Calculated properties

Formula, Symmetry, Functional, Result, measured
Cs2AuCl, R-3m, GGA-PBEsol, elastic constant C33 17.27 GPa; elastic constant C44 9.66 GPa; Poisson's ratio (Voigt–Reuss–Hill average) 0.303; polycrystalline longitudinal elastic wave velocity vl 2.025 km/s; polycrystalline shear wave velocity 1.076 km/s; Debye temperature (elastic) 102.1 K, -
SrIrGa3, I4mm, GGA-PBEsol, elastic constant C33 130.9 GPa; elastic constant C44 33.48 GPa; isotropically averaged Drude plasma energy 5.235 eV; intraband plasma frequency ωp (E ∥ ab) 5.629 eV; unscreened plasma frequency along c 4.339 eV; orientation-averaged ρλ product 12.17 10⁻¹⁶ Ω m², -
hexagonal chromium disilicide, -, GGA-PBEsol, elastic constant C33 439.1 GPa; elastic constant C44 160.2 GPa; Poisson's ratio (Voigt–Reuss–Hill average) 0.187; polycrystalline longitudinal elastic wave velocity vl 9.167 km/s; polycrystalline shear wave velocity 5.689 km/s; Debye temperature (elastic) 825.1 K, "C33 385.2 GPa (single crystal), C44 149.1 GPa (single crystal), Poisson's ratio 0.18, Debye temperature 793 K (single crystal, from elastic constants, from the single-crystal elastic constants of Nakamura)"
AlNiP, P4/nmm, GGA-PBEsol, elastic constant C33 292.6 GPa; elastic constant C44 59.08 GPa; isotropically averaged Drude plasma energy 2.212 eV; intraband plasma frequency ωp (E ∥ ab) 2.269 eV; unscreened plasma frequency along c 2.095 eV; orientation-averaged ρλ product 48.58 10⁻¹⁶ Ω m², -